monoclinic Fe3Co4NiB4 (space group Cm), substitutional manganese impurity at the iron site (next to 4 B, 5 Co, 3 Fe and 3 Ni), 1/9 substitution by r2SCAN -> density of states within about 0.4 eV of the Fermi level 0.499 states/eV per atom, spin polarisation near the Fermi level -49.91 %, net spin moment of the cell 39.61 μB, largest spin moment on one atom 3.016 μB
TiSn2Pt2Se10 (space group C2/m) by optPBE-vdW -> density of states within about 0.4 eV of the Fermi level 0.219 states/eV per atom
rhombohedral MgYAu4Zn2 (space group R-3m) by MACE-MPA-0 (machine-learned potential) -> elastic constant C44 20.46 GPa, Poisson's ratio (Hill average) 0.388, longitudinal speed of sound in a polycrystal 2.885 km/s, transverse speed of sound in a polycrystal 1.234 km/s, elastic Debye temperature 156.3 K
LaPt4Au8 (space group I4/mmm), Ag substituting for Pt, 25% Ag by LDA -> density of states within about 0.4 eV of the Fermi level 0.357 states/eV per atom
monoclinic In2Ga4Te3S3 (space group Cm), nanosheet, 2L by rVV10 -> calculated band gap 0.8 eV
tetragonal Ti4TaFe5 (space group P4/mmm) by PBEsol -> net magnetic moment 0.1 μB per atom
cubic RbKHgTe (space group F-43m), substitutional lithium impurity at the potassium site, 1/8 substitution by MS-B86bl (remark: doubtful: it includes the strain energy of another functional's geometry) -> substitution energy 0.5 eV
hexagonal ZrFe3Ge2 (space group P6_3/mmc), substitutional nickel impurity at the iron site (14-fold site), 1/18 substitution by MACE-MPA-0 (machine-learned potential) -> substitution energy 0.0 eV
orthorhombic Pb4SeTe3 (space group Pmmm) by r2SCAN -> calculated widest gap near the Fermi level 0.667 eV, calculated gap between filled and empty levels 0.667 eV
monoclinic MgZn4 (space group C2/m) by PBEsol -> density of states within about 0.4 eV of the Fermi level 0.307 states/eV per atom
LiBH4 (space group Ama2), neutral Li vacancy, 48-atom cell by TASK -> largest spin moment on one atom 0.079 μB
monoclinic Tl2TeCl2Br4 (space group C2/m) by r²SCAN+rVV10 -> mean electron effective mass 0.48 electron masses
monoclinic In3Ga2AlSb6 (space group Pm), substitutional silicon impurity at the antimony site (next to 1 Ga and 3 In), 1/12 substitution by PBEsol -> calculated gap between filled and empty levels 0.000 eV
monoclinic Sr4MgZnAs4 (space group Cm) by PBEsol -> volume 27 Å³ per atom
tetragonal Mg2TiAu3 (space group P4/mmm) by MACE-MPA-0 (machine-learned potential) -> volume 18 Å³ per atom
orthorhombic TaRuSi (space group Pnma) by optPBE-vdW -> density of states within about 0.4 eV of the Fermi level 0.608 states/eV per atom
trigonal In8N5As3 (space group P3m1), neutral indium monovacancy (site 7 of 8), 48-atom supercell, referenced to the pure elements by PBEsol+D3(BJ) (remark: doubtful: it includes the strain energy of another functional's geometry) -> formation energy 3.8 eV
La2InGe (space group Amm2) by HSE06 -> density of states within about 0.4 eV of the Fermi level 0.681 states/eV per atom
tetragonal Cu3AsSe4 (space group I-42m), substitutional bismuth impurity at the arsenic site, 1/4 substitution by BEEF-vdW -> density of states within about 0.4 eV of the Fermi level 0.537 states/eV per atom
tetragonal CsRbH2Cl4 (space group I422), (100) surface plane, film thickness 10.7 Å by HSE06 -> ionization potential 7.7 eV
half-Heusler NiMnSb (space group F-43m) by AM05 -> density of states within about 0.4 eV of the Fermi level 0.316 states/eV per atom, spin polarisation near the Fermi level 67.65 %, largest spin moment on one atom 3.650 μB [measured: ordered moment = 3.85 μB (for Mn, XMCD sum rules)]
trigonal GaB3N3P (space group P3m1), (11-20) surface plane, film thickness 7.2 Å by optPBE-vdW -> calculated smallest direct gap 0.966 eV
SnBiSe (space group P3m1), neutral B interstitial, 24-atom cell by r²SCAN+rVV10 -> largest shift of a host atom 0.861 Å
tetragonal Sr4Sb2O (space group I4mm), (100) surface plane, film thickness 12.3 Å by PBEsol -> surface energy 0.8 J/m²
triclinic PbSnS2 (space group P-1), neutral tin monovacancy, 32-atom supercell, referenced to the pure elements by vdW-DF2 (remark: doubtful: it includes the strain energy of another functional's geometry) -> formation energy 1.4 eV
orthorhombic W3Rh5 (space group Amm2), neutral rhodium monovacancy (site 3 of 3), 32-atom host supercell by r2SCAN -> density of states within about 0.4 eV of the Fermi level 0.764 states/eV per atom
monoclinic Fe5Co3B8 (space group Pm), neutral iron monovacancy (site 3 of 5), 32-atom host supercell by PBEsol+DMFT -> largest lasting moment of a d shell in the paramagnet 0.805 μB, largest instantaneous moment of a d shell 1.858 μB
tetragonal CrNi4 (space group I4/m), (110) surface plane, film thickness 11.7 Å by PBEsol -> work function 4.6 eV
trigonal ScInAl2N4 (space group P3m1), (11-20) surface plane, film thickness 8.3 Å by r2SCAN -> ionization potential 4.9 eV
cubic CaLaPdCu (space group F-43m), substitutional strontium impurity at the lanthanum site, 1/8 substitution by r2SCAN (remark: doubtful) -> substitution energy 0.5 eV
triclinic Ti4Ir3 (space group P-1), (010) surface plane, film thickness 11.5 Å by HISS -> work function 4.0 eV
rhombohedral Sc4RhPd2Ga (space group R-3m), (10-10) surface plane, film thickness 6.7 Å by r2SCAN -> work function 3.4 eV